r2SCAN meta-GGA run on ZnSnPb5Se7 (R3m, no. 160) finished: average volume per atom = 27.8 A^3/atom
r2SCAN meta-GGA run on Sc5Co4In (P4/mmm) finished: average volume per atom = 17.0 A^3/atom
EAM (force field) run on Al6Au6Ti (Immm, no. 71) (remark: doubtful: it relaxed to a cell whose proportions differ from the given one's by over 8%) finished: average volume per atom = 18.6 A^3/atom
DFT-LDA run on Pb5S2SeTe2 (I4mm, no. 107), under an applied pressure of 6 GPa finished: average volume per atom = 26.6 A^3/atom
r²SCAN+D3(BJ) run on C6H6F8O6 (C2/c, no. 15), under an applied pressure of 4 GPa finished: average volume per atom = 8.6 A^3/atom [experiment: C6H6F8O6 (C2/c) at ambient pressure: volume 11.06 Å³/atom (293 K, diffraction)]
DFT (PBEsol) run on AlBi2S4Cl (C2/m, no. 12), under an applied pressure of 1.5 GPa (remark: doubtful: it relaxed to a cell whose proportions differ from the given one's by over 8%) finished: average volume per atom = 20.8 A^3/atom
DFT (PBEsol) run on NiCdRbCsF6 (F-43m, no. 216), FM spin arrangement finished: average volume per atom = 15.5 A^3/atom
DFT (PBEsol) run on Mn4YBaP4 (P4/mmm, no. 123), under an applied pressure of 4.5 GPa finished: average volume per atom = 15.3 A^3/atom